DFT results

[DFT-r2SCAN] CaIn2SnO6 in R3, (11-20) surface, ending in O over O, O and CaIn2Sn, from the bulk band edges: ionization potential (IP) = 7.0 eV
[DFT-HSE06] orthorhombic Cd₃B₂O₆ in Pnnm, orthorhombic, (001) surface, Cd-terminated, with 2 O beneath, from the bulk band edges: ionization potential (IP) = 5.9 eV
[r2SCAN+rVV10] CuSiF6·4H2O in P21/c, (111) surface, ending in F over 2 H, from the bulk band edges: ionization potential (IP) = 7.0 eV
[DFT-HSE06] monoclinic Ti₂ThO₆ in C2/c, monoclinic, (110) surface, O-terminated, with O and Ti beneath, from the bulk band edges: ionization potential (IP) = 8.7 eV
[DFT-HSE06] orthorhombic MnGeO₄ in Cmmm, orthorhombic, (110) surface, O-terminated, with Ge beneath, from the bulk band edges: ionization potential (IP) = 9.3 eV
[DFT-r2SCAN] monoclinic ZrHf₂Mg₃N₆ in C2/m, monoclinic, (131) surface, ZrHf2Mg3N6-terminated, with ZrHf2Mg3N6 beneath, from the bulk band edges: ionization potential (IP) = 4.3 eV
[DFT-HSE06] monoclinic InSb₂S₄Cl in C2/m, monoclinic, (001) surface, S-terminated, with In beneath, from the bulk band edges: ionization potential (IP) = 6.6 eV
[DFT-HSE06] tetragonal TiZr₃Ba₄O₁₂ in I4mm, tetragonal, (110) surface, terminated by a half-occupied layer of O, with Ba₂Zr₂O₂ beneath, from the bulk band edges: ionization potential (IP) = 7.0 eV
[r2SCAN+rVV10] triclinic Bi₂TlCl₇ in P1̄, triclinic, (100) surface, Cl-terminated, with Tl and Cl beneath, from the bulk band edges: ionization potential (IP) = 7.0 eV
[DFT-r2SCAN] trigonal La₂O₂Se in P3̄m1, trigonal, (101̄0) surface, terminated by a half-occupied layer of Se, with LaO beneath, from the bulk band edges: ionization potential (IP) = 5.5 eV
[DFT-HSE06] cubic CsGeBr₃, (221) surface, CsBr-terminated, with GeBr₂ beneath, from the bulk band edges: ionization potential (IP) = 4.0 eV
[r2SCAN+U] tetragonal MoAlSr₂O₆ in I4/mmm, tetragonal, (110) surface, Sr₂O₂-terminated, with AlMoO₄ beneath, from the bulk band edges: ionization potential (IP) = 2.6 eV
[DFT-r2SCAN] 2H beta-CuSCN, (213̄0) surface, CuSCN-terminated, with CuSCN beneath, from the bulk band edges: ionization potential (IP) = 4.9 eV; vs experiment: CuSCN (P63mc): ionisation energy 5.67 eV (film, UPS)
[DFT-r2SCAN] MgSnN2 in Pna21, (010) surface, ending in MgSnN2 over MgSnN2, pattern: 1 of 2 that end so, from the bulk band edges: ionization potential (IP) = 5.6 eV
[r2SCAN+U] orthorhombic Sc₂MnTeO₈ in Cmmm, orthorhombic, (021) surface, terminated by a half-occupied layer of TeO₂, with O beneath, from the bulk band edges: ionization potential (IP) = 6.1 eV
[DFT-r2SCAN] orthorhombic K₂PO₃F in Pnma, orthorhombic, (100) surface, K-terminated, with F beneath, from the bulk band edges: ionization potential (IP) = 4.8 eV
[r2SCAN+rVV10] HgZnTe2 in I-42d, (001) surface, ending in Zn (out of HgZn) over 2 Te, from the bulk band edges: ionization potential (IP) = 5.0 eV
[DFT-r2SCAN] monoclinic Mn₃K₂S₄ in P2/c, monoclinic, (001) surface, terminated by a half-occupied layer of KMn, with S beneath, from the bulk band edges: ionization potential (IP) = 3.8 eV
[DFT-r2SCAN] marcasite-type NiSe2 in Pnnm, (100) surface, ending in half a plane of Ni over Se, from the bulk band edges: ionization potential (IP) = 5.1 eV
[r2SCAN+rVV10] tetragonal ordered Cd₀.₅Zn₀.₅Te in P4̄m2, tetragonal, (112) surface, Te-terminated, with CdZn beneath, from the bulk band edges: ionization potential (IP) = 5.4 eV
[DFT-r2SCAN] SrMnSbF in P4/nmm, (100) surface, ending in SrMnSbF over SrMnSbF, from the bulk band edges: ionization potential (IP) = 3.6 eV
[DFT-r2SCAN] monoclinic CrLa₂O₆ in C2/c, monoclinic, (001) surface, LaO-terminated, with O beneath, from the bulk band edges: ionization potential (IP) = 5.4 eV
[r2SCAN+U] trigonal W₂AlInO₈ in P3̄m1, trigonal, (0001) surface, terminated by a half-occupied layer of In, with O beneath, from the bulk band edges: ionization potential (IP) = 6.6 eV
[DFT-HSE06] trigonal IrBaSbO₆ in P312, trigonal, (101̄1) surface, terminated by 2 O, with Sb beneath, from the bulk band edges: ionization potential (IP) = 6.4 eV